Computed values

| Compound | Symmetry | Case | Functional | Remark | Volume [Å³/atom] | measured |
|---|---|---|---|---|---|---|
| PbSn2Au3 | R32 | - | PET-OMat-S (machine-learned potential) | - | 24.7 | - |
| Ag4CoFePd6 | I4/mmm | - | r2SCAN | not the ground state | 15.2 | - |
| Cu3Ir2Pt | P-6m2 | +2.25% biaxial strain in the (0001) plane | r2SCAN-L | - | 14.0 | - |
| wurtzite aluminum arsenide | - | - | PBEsol | - | 22.9 | AlAs (F-43m): volume 22.67 Å³/atom (diffraction) |
| Co2AgTa | P4/mmm | - | rSCAN | - | 13.8 | - |
| Zn3Be3Se5Te | P3m1 | - | r2SCAN+rVV10 | - | 20.7 | - |
| RbK2NaBr4 | P2/m | - | PET-MAD-S 1.6 (machine-learned potential) | - | 35.0 | - |
| Sb4Te3 | R-3m | at 1.5 GPa | r2SCAN+D4 | - | 31.0 | - |
| Zr2HfSe6 | P-31m | - | rVV10 | - | 25.9 | - |
| K2SiAs2 | Ibam | - | PBEsol | - | 29.0 | - |
| antiperovskite PbSr3O | - | - | PBEsol | - | 26.8 | volume 27.32 Å³/atom (diffraction) |
| Mg2HgCd2S5 | R3m | - | r2SCAN | - | 24.4 | - |
| LaHg3Al | I4mm | +1% biaxial strain in the (001) plane | HSEsol | - | 23.6 | - |
| CdBeSe2 | Cm | at 1 GPa | r2SCAN | - | 22.0 | - |
| Ge | Pbam | - | GFN1-xTB (tight binding) | - | 25.1 | Ge (Fd-3m): volume 22.64 Å³/atom (298 K, diffraction) |
| ScGeSe3 | R-3 | - | rVV10 | - | 25.5 | - |